Computed values

Task: estimate the MACE-MPA-0 (machine-learned potential) result for HgTe (space group P6$_{4}$22, no. 181).
Answer: average volume per atom 32.2 A^3/atom
Measurements on HgTe (F-43m) find a volume of 33.85 Å³/atom (diffraction).

Task: estimate the EAM (force field) result for Fe$_{2}$CoPtNi$_{8}$ (space group Amm2, no. 38) ([001] axis strained uniaxially by -3.6%).
Answer: average volume per atom 11.0 A^3/atom

Task: estimate the PBE+U result for Ca5HfMn4O15 (space group R-3m).
Answer: average volume per atom 11.4 A^3/atom

Task: estimate the MACE-MPA-0 (machine-learned potential) result for Lu$_{2}$Si$_{2}$O$_{7}$ (space group C2/m, no. 12) (under biaxial strain of +2% in the (010) plane).
Answer: average volume per atom 13.0 A^3/atom
Experiment gives unstrained Lu2Si2O7 (C2/m) a volume of 12.51 Å³/atom (293 K, diffraction).

Q: What does DFT-LDA give for HfSi$_{2}$ (space group Immm, no. 71)?
A: The average volume per atom is 15.4 A^3/atom.
Experimentally, HfSi2 (Cmcm) has a volume of 16.23 Å³/atom (diffraction).

Task: estimate the GFN1-xTB (tight binding) result for Ti$_{4}$C$_{3}$ (space group R3m, no. 160) ([0001] axis strained uniaxially by +2%).
Answer: average volume per atom 11.2 A^3/atom

Task: estimate the PBE+D3(BJ) result for WSSe (space group Pm, no. 6).
Answer: average volume per atom 18.7 A^3/atom

Q: What does SevenNet-l3i5 (machine-learned potential) give for RuFeS4 (space group P2/m) (+1% biaxial strain in the (010) plane)?
A: The average volume per atom is 14.6 A^3/atom.

Q: What does DFT-LDA give for LiTi$_{2}$N$_{3}$ (space group Cmcm, no. 63)?
A: The average volume per atom is 10.7 A^3/atom.

Task: estimate the DFT (PBE) result for BiPO$_{5}$ (space group Cc, no. 9).
Answer: average volume per atom 14.8 A^3/atom

Task: estimate the rigid-ion Morse (force field) result for SrAl$_{2}$TiO$_{6}$ (space group R32, no. 155) (under 5 GPa).
Answer: average volume per atom 10.3 A^3/atom

Task: estimate the Tersoff (force field) result for α-quartz SiO$_{2}$ ([0001] axis strained uniaxially by +1.2%).
Answer: average volume per atom 13.8 A^3/atom
In the lab, unstrained SiO2 (P3121) shows a volume of 12.62 Å³/atom (diffraction).